Ca4RuIrRh2N4 (#69)
functional: DFT (PBEsol)
volume: 15.4 Å³/atom

NiSi (Pmmn)
functional: DFT (LDA)
volume: 11.0 Å³/atom
expt.: NiSi (Pnma): volume = 12.09 Å³/atom (diffraction)

MnAu2 (#139)
functional: DFT (r2SCAN)
volume: 16.7 Å³/atom

Cu2VS4 (P-42m), +0.8% biaxial strain in the (001) plane
functional: optB88-vdW
volume: 21.3 Å³/atom

K2Na2MgZn3P4 (#42)
functional: PBEsol+U
volume: 20.9 Å³/atom

Cd2MgTe3 (#44)
functional: DFT (PBEsol)
volume: 33.9 Å³/atom

In3Ga2P4As (Imm2), -0.5% biaxial strain in the (001) plane
functional: SevenNet-0 (machine-learned potential)
volume: 24.4 Å³/atom

Bi3AsS6 (R3m)
functional: rVV10
volume: 25.4 Å³/atom

Pd7Al (#225)
functional: vdW-DF3-opt1
volume: 14.6 Å³/atom

AlClBrI (#11)
functional: PET-MAD-S 1.6+D3(BJ) (machine-learned potential)
volume: 35.1 Å³/atom

B2 PdCu (Pm-3m)
functional: hybrid DFT (HSE06)
volume: 13.5 Å³/atom
expt.: volume = 13.34 Å³/atom (diffraction)

FeSn4 (#139)
functional: DFT (r2SCAN)
volume: 22.9 Å³/atom

Rb2MgCdF6 (#225), +2.25% (001) biaxial strain
functional: SevenNet-l3i5 (machine-learned potential)
volume: 16.4 Å³/atom

PtCuS2 (#53)
functional: PET-OMAD-S (machine-learned potential)
volume: 17.7 Å³/atom

Pb5ZnS3Se3 (#146)
functional: DFT (r2SCAN)
volume: 32.5 Å³/atom

HfPt2Ni (#123)
functional: AM05
volume: 14.7 Å³/atom

Bi2Te5 (#12)
functional: GFN1-xTB (tight binding)
volume: 29.8 Å³/atom

BaSrAgAuO4 (#2)
functional: AM05
volume: 16.6 Å³/atom

Cd3SSe2 (#156)
functional: r2SCAN-L
volume: 28.0 Å³/atom

Pb3HgSTe3 (R3m)
functional: DFT (r2SCAN)
volume: 31.0 Å³/atom

BaCu2O2 (#141)
functional: r2SCAN+rVV10
volume: 16.2 Å³/atom
expt.: volume = 16.48 Å³/atom (diffraction)

Ag4SnSb (#12)
functional: DFT (r2SCAN)
volume: 20.7 Å³/atom

Ca2Os2Ge2C (C2/m)
functional: PET-OMat-S (machine-learned potential)
volume: 18.4 Å³/atom

Ba6MgZnS8 (#155)
functional: DFT (PBEsol)
volume: 28.4 Å³/atom